First-principles data

HfTe2 [P63mc] (at 4.5 GPa) was studied in r2SCAN meta-GGA, where its density of states within about 0.2 eV of the Fermi energy equals 0.265 states/eV per atom.
Within HSE06 hybrid DFT, ZrV2TaN4 [P2/m] is found to have a density of states within about 0.2 eV of the Fermi energy of 0.182 states/eV per atom, a DOS spin polarization near EF of -31.85 % and a maximum atom-resolved spin moment of 2.014 μB.
When unstrained Cu2ZnSnSe4 (tetragonal (kesterite or stannite), I-4) is measured, the band gap is 0.93 eV (300 K, spectroscopic ellipsometry). Within HSE06 hybrid DFT, Cu2ZnSnSe4 [I-42m] (+2% biaxial strain in the (110) plane) is found to have a computed lowest direct band-gap energy E_dir of 0.476 eV.
FeNi5 [Cmmm] was studied in DFT (PBEsol), where its density of states within about 0.2 eV of the Fermi energy equals 0.953 states/eV per atom, its DOS spin polarization near EF equals -67.05 %, its G_VRH equals 110.3 GPa, its Young's modulus (Voigt–Reuss–Hill average) equals 284.8 GPa, its maximum atom-resolved spin moment equals 2.805 μB and its ν (Hill average) equals 0.291.
Within r²SCAN+D3(BJ), HfZrAu2Al2 [Amm2] (remark: doubtful: the cell and its end members may not have kept one structure) is found to have a ΔE_mix vs. P-6m2 ZrAuAl and P-6m2 HfAuAl of -10.98 meV per atom.
CsRbSr2Bi2 [P4mm] was studied in DFT (PBEsol) (remark: without LO-TO splitting), where its ω_max(Γ) equals 127 cm^-1.
Within MS1, RuCo2Al3 [P4/mmm] is found to have a computed band gap of 0.00 eV.
In the lab, unstrained ZrSi2 (Cmcm) shows a volume of 16.71 Å³/atom (diffraction). Within OFR2, ZrSi2 [Cmcm] (-3% biaxial strain in the (001) plane) is found to have a V/N of 15.9 A^3/atom.
Within DFT (PBEsol), Cs2KZrOCl5 [I4mm] (remark: doubtful) is found to have an electron effective mass m* of 1.90 mₑ.
Si2Se3S [C2] was studied in LAK (remark: doubtful: it includes the strain energy of another functional's geometry), where its ΔE_mix vs. I-42d SiS2 and I-42d SiSe2 equals 6.596 meV per atom.
Within DFT-LDA, ZrCu4Al [F-43m] is found to have a computed band gap of 0.00 eV.
Co3N [P6322] (+1.5% uniaxial strain along [0001], other dimensions held) was studied in DFT-LDA, where its density of states within about 0.2 eV of the Fermi energy equals 1.337 states/eV per atom, its DOS spin polarization near EF equals -41.06 % and its maximum atom-resolved spin moment equals 0.800 μB.
Within r2SCAN meta-GGA, PbFCl-type LaSeF [P4/nmm] is found to have an electron effective mass m* of 0.47 mₑ.
Within TM, ZrNbN2 [P4/mmm] (remark: doubtful: the cell and its end members may not have kept one structure) is found to have a ΔE_mix vs. Fm-3m ZrN and Fm-3m NbN of 19.52 meV per atom.
Sc6Pd3Li2Ag [Immm] was studied in DFT (PBEsol), where its ΔHf equals -0.49 eV per atom.
Pb4MgS5 [R-3m] was studied in r2SCAN meta-GGA (remark: without LO-TO splitting), where its ω_max(Γ) equals 285 cm^-1.
antiperovskite Mg3NAs was studied in DD-r²SCANH, where its computed lowest direct band-gap energy E_dir equals 2.526 eV.
HfSnS2Te2 [P3m1] (+2% uniaxial strain along [11-20]) was studied in r²SCAN+D3(BJ) (remark: without LO-TO splitting), where its ω_max(Γ) equals 296 cm^-1.
Ba3Ga4O9 [R-3m] was studied in r²SCAN+rVV10, where its electron effective mass m* equals 0.26 mₑ.
In the lab, Al2CO (wurtzite type, P63mc) shows a density of 3.09 g/cm³ (X-ray density, x-ray diffraction). Al2CO [P-4m2] was studied in r2SCAN meta-GGA, where its lattice parameter along the a axis equals 3.272 Å, its lattice parameter c equals 4.133 Å, its density equals 3.075 g/cc and its nearest-neighbor distance averaged over all atoms equals 1.924 Å.
Within PET-MAD-S 1.6 (machine-learned potential), HgZn3S2Se2 [Pm] is found to have a ΔHf of -0.75 eV per atom.
Pd3Ag [I4/mmm] was studied in optB86b-vdW, where its V/N equals 15.4 A^3/atom.
Within DFT (PBEsol), Ti2ZnGa3 [R-3m] is found to have a ΔHf of -0.36 eV per atom.
Within r2SCAN meta-GGA, ZrNbGe2Sb2 [P4mm] (-3% biaxial strain in the (001) plane) is found to have a lattice parameter along the a axis of 3.660 Å, a lattice parameter c of 8.638 Å, a density of 8.221 g/cc, a nearest-neighbor distance averaged over all atoms of 2.756 Å, a minimum distance from Ge to its nearest neighbors of 2.588 Å and a longest Ge–X distance (X = first-shell neighbor) of 2.851 Å.
Within r2SCAN meta-GGA, Mg3Te2Se [Immm] (remark: doubtful) is found to have a mean electronic dielectric constant ε∞ of 6.958 and a n_avg (long-wavelength limit, mean over directions) of 2.638.
Within DFT-LDA, BaCa3Se4 [P4/mmm] (at 4 GPa) is found to have a V/N of 25.6 A^3/atom.
BSeF [Amm2] was studied in r²SCAN+D4, where its V/N equals 19.7 A^3/atom.
Within r2SCAN meta-GGA, Ta3Mo2 [R-3m] (remark: doubtful) is found to have a ħω_p,ab of 5.681 eV.
Pt5Cu [P4/mmm] (on the lattice of Au5Cu) was studied in WC, where its density of states within about 0.2 eV of the Fermi energy equals 1.717 states/eV per atom.
Ti3Fe2Ni [P4/mmm] was studied in r2SCAN meta-GGA, where its density of states within about 0.4 eV of the Fermi energy equals 0.792 states/eV per atom and its largest normal-mode wavenumber at the simulation cell's Brillouin-zone center equals 336.8 cm^-1.
Experiment gives Cu3Sn (phase not stated) a formation enthalpy of -8 kcal/mol. Within HSE06 hybrid DFT, Cu3Sn [P63/mmc] (remark: doubtful: it includes the strain energy of another functional's geometry) is found to have a ΔHf of -0.04 eV per atom.
CdInPSe [R3m] was studied in r2SCAN meta-GGA, where its electron effective mass m* equals 0.08 mₑ.